Simulation summary

crystal & space group & method & volume [Å³/atom] & expt. \\
\hline
Ti3HfO5 & C2/m, #12 & r2SCAN+U & 11.8 & - \\
Al2Mg2O5 & Imma, #74 & r2SCAN & 9.4 & - \\
Al5Ni2 & C2/c, #15 & r2SCAN & 14.2 & - \\
Cr3CdS4 & Pmn2_1, #31 & r2SCAN & 19.9 & - \\
CuBO2 & I-42d, #122 & HSE06 & 8.0 & - \\
LiNi2O4 & Imma & r2SCAN+U & 9.2 & - \\
FeBi2O5 & Cmc2_1, #36 & r2SCAN+U+rVV10 & 14.0 & - \\
vanadium(II) sulfide (VS) & Pmmn, #59 & r2SCAN & 15.9 & VS (P63/mmc): volume 14.21 Å³/atom (diffraction) \\